Computed values

* Cr4AuGeC2 (P-6m2), point defect Sb_Cr (site 2 of 2), 1 of 16 replaced: HSEsol spin polarisation of the electronic states near the Fermi level 4.92 %, maximum local spin moment 2.940 μB
* silver gold vanadium selenide (AgAu2VSe4) (P-42m): SevenNet-l3i5 (machine-learned potential) V/N 31.0 A^3/atom
* bismuth telluride (Bi8Te3) (C2/m): HSE06 calculated energy separation between the highest filled and lowest empty states 0.091 eV
* Mg3ZnGa4 (P-1), neutral O interstitial, 32-atom cell: HSE06 D(E) averaged from about 0.4 eV below to about 0.4 eV above EF 0.282 states/eV per atom
* TaMnPt2 intermetallic (P4/mmm), point defect v_Ta^0, relative to the pure elements, supercell of 32 atoms: r²SCAN E_f 0.96 eV
* AuAgSn2 intermetallic (P2_1/m), (0 0 1) face, d_slab = 7.0 Å: r²SCAN mean NN distance 2.816 angstrom, vertical distance between the film's topmost and bottommost nuclei 5.482 angstrom, minimum distance between any two atoms 2.774 angstrom
* LaLuB4C4 (P4/m): r²SCAN calculated bandgap 0.00 eV
* ordered Hf1.5Zr0.5CN (C2/m), point defect v_Hf^0 (next to 2 C and 4 N), relative to the pure elements, supercell of 32 atoms: PET-OMAD-S (machine-learned potential) E_f 5.05 eV
* In2AlPAs2 (I-4m2): TPSS (remark: doubtful: it includes the strain energy of another functional's geometry) E_f -0.28 eV per atom
* Hf4PtPd intermetallic (P4/mmm), point defect Zn_Pt, 1 of 4 replaced: r²SCAN+SOC D(E) averaged from about 0.4 eV below to about 0.4 eV above EF 0.607 states/eV per atom
* Zr4IrGa intermetallic (P4/mcc), point defect Ir_Ga^0, relative to the pure elements, supercell of 24 atoms: optB86b-vdW (remark: doubtful: it includes the strain energy of another functional's geometry) E_f -0.54 eV
* ThBrCl (P2_1/m): rVV10 (remark: without LO-TO splitting) top zone-centre optical mode 246 cm^-1
* InAlSe2 (R3m), (11-20) surface, 9.3 Å film: HISS electron affinity 4.09 eV
* lanthanum manganese gallium sulfide (La3MnGaS7) (P6_3), point defect H_i^0, supercell size: 24 atoms: LDA (remark: not the ground state) net spin magnetization integrated over the cell 9 μB, maximum local spin moment 4.307 μB
* iron cobalt boride (Fe3CoB2) (Fmm2): MACE-MPA-0 (machine-learned potential) vt (polycrystal) 4.443 km s⁻¹, θD from elastic constants 707.0 K
* Na2PtS2 (Immm), (010) surface, 6.6 Å film: LDA (remark: doubtful: it includes the strain energy of another functional's geometry) E_surf 0.35 J/m2
* Sn5Ge2Si5 (Pm), Pb substituting for Sn (next to 1 Ge and 3 Sn), 1 in 10: HSE06 D(E) averaged from about 0.4 eV below to about 0.4 eV above EF 0.074 states/eV per atom
* scandium germanide (ScGe3) (Cmcm), point defect v_Ge^0 (site 3 of 3), 32-atom supercell, Sc-rich conditions: HSE06 (remark: doubtful: it includes the strain energy of another functional's geometry) E_f 0.79 eV
* Cu3NbS3Se (R3m), point defect v_Nb^0, relative to the pure elements, supercell of 32 atoms: MACE-MPA-0 (machine-learned potential) E_f 5.48 eV
* MnFe2Ga3 (Cmmm), Zn substituting for Fe, 1 in 12: HSE06 substitution energy 0.53 eV
* strontium palladium copper silicide (Sr2Pd4CuSi3) (P-4m2), point defect Sb_Si (4-fold site), 1 of 12 replaced: PBEsol D(E) averaged from about 0.4 eV below to about 0.4 eV above EF 0.501 states/eV per atom
* Cr4Al5 intermetallic (I4/mmm): PBEsol net spin moment 0.31 μB per atom
* Ta2Co intermetallic (I4/mcm), point defect Ir_Co, 1 of 8 replaced: r²SCAN substitution energy -0.85 eV
* alpha-TeO2: HSE03 calculated largest gap near EF 3.941 eV, calculated energy separation between the highest filled and lowest empty states 3.941 eV; vs expt.: band gap 3.58 eV (powder, 295 K, diffuse reflectance)